First-principles data

orthorhombic Mo5Cr2 in No. 69 by DFT-PBEsol -> longest distance from Cr to its first shell of neighbours 3.072 Å
cubic Mg2AuAg in No. 225, (111)-plane biaxial strain: +1.5% by revPBE (remark: doubtful) -> energy relative to the unstrained cell 3.904 meV/atom
trigonal BaSb2O6 in No. 162 by DFT-r2SCAN -> volume 16 Å³/atom; vs expt.: volume 15.59 Å³/atom (294 K, diffraction)
half-Heusler TiPtGe, (001)-plane biaxial strain: +0.8% by DFT-PBE -> hole mass (harmonic mean over directions) 0.639 m_e, energy relative to the unstrained cell 1.272 meV/atom, mean in-plane stress, positive in tension 1.413 GPa
rhombohedral InAl4N5 in No. 160 by SevenNet-0 (machine-learned potential) -> energy of formation -1.1 eV/atom
CdCl2, 2D sheet by DFT-HSE06 -> ionization energy 8.9 eV
hexagonal La2SnN2S2 in No. 187 by DFT-r2SCAN -> lattice constant a 3.707 Å, lattice constant c 12.08 Å, density 5.646 g/cm³, mean distance to the nearest neighbour 2.509 Å, shortest distance from Sn to its first shell of neighbours 2.140 Å, longest distance from Sn to its first shell of neighbours 2.140 Å
Zn8S7Te in P3m1, +1.2% uniaxial strain along [11-20] by DFT-PBEsol -> volume 20 Å³/atom
trigonal Ge2SbGaTe5 in No. 156 by rev-vdW-DF2 -> energy of formation -0.1 eV/atom
anti-Ruddlesden–Popper Ca4Bi2O by DFT-PBEsol -> bulk modulus 49 GPa
c-HfO2 by DFT-PBE -> density 10.57 g/cm³, mean distance to the nearest neighbour 2.206 Å, lattice constant a 5.096 Å, shortest distance from Hf to another atom 2.206 Å; vs expt.: density 10.3 g/cm³ (fluorite, high-temperature phase), a = 5.125 Å (cubic)
monoclinic Zr3SiO8 in No. 10 by DFT-r2SCAN -> volume 12 Å³/atom